First-principles data

| Compound | Symmetry | Case | observed | Functional | Remark | ω_max(Γ) [cm⁻¹] |
|---|---|---|---|---|---|---|
| MoPt2-type VNi2 | - | - | - | PET-OMAD-S (machine-learned potential) | without LO-TO splitting | 279 |
| La1 Li3 Sb2 | P-3m1 | on the lattice of Li3LaBi2 | - | HSE06 hybrid DFT | without LO-TO splitting | 345 |
| Hf2 Te6 Ti1 | C2/m | - | - | r2SCAN+rVV10 | without LO-TO splitting | 237 |
| Al1 Mo1 W2 | Ama2 | - | - | PET-MAD-S 1.6 (machine-learned potential) | without LO-TO splitting | 348 |
| In1 Sc2 Zn1 | Cmcm | - | - | PET-OMAD-S (machine-learned potential) | without LO-TO splitting | 264 |
| cubic spinel CdIn2O4 | - | -1% uniaxial strain along [001] | - | PBE0 | without LO-TO splitting | 614 |
| O3 Rb2 Te1 | P321 | -0.75% biaxial strain in the (0001) plane | - | HISS | without LO-TO splitting | 829 |
| As5 B1 Ga4 | R3m | +1% uniaxial strain along [11-20], other dimensions held | - | r2SCAN meta-GGA | without LO-TO splitting | 633 |
| sphalerite-type CdTe | - | -1.6% uniaxial strain along [110] | unstrained CdTe (F-43m): highest zone-centre phonon = 141 cm⁻¹ (Raman scattering) | MACE-MPA-0 (machine-learned potential) | without LO-TO splitting | 127 |
| Cd1 Mg5 S2 Se2 Te2 | P1 | - | - | r2SCAN meta-GGA | without LO-TO splitting | 336 |
| Ga1 Nb1 O4 | I-4 | - | - | DFT (PBEsol) | without LO-TO splitting | 1013 |
| Cu4 Li1 Y1 | F-43m | - | - | HSE06 hybrid DFT | without LO-TO splitting | 315 |
| Ag3 Au1 Se1 Te1 | R3 | +1.6% biaxial strain in the (0001) plane, other dimensions held | - | HSE06 hybrid DFT | without LO-TO splitting | 203 |
| layered perovskite Rb2MgF4 | - | +3% uniaxial strain along [100], other dimensions held | - | r2SCAN meta-GGA | without LO-TO splitting | 438 |
| Cu1 In2 P1 Se2 | I-4m2 | - | - | PET-OMAD-S (machine-learned potential) | without LO-TO splitting | 308 |
| ε-Au3In | - | - | - | HSE06 hybrid DFT | without LO-TO splitting | 149 |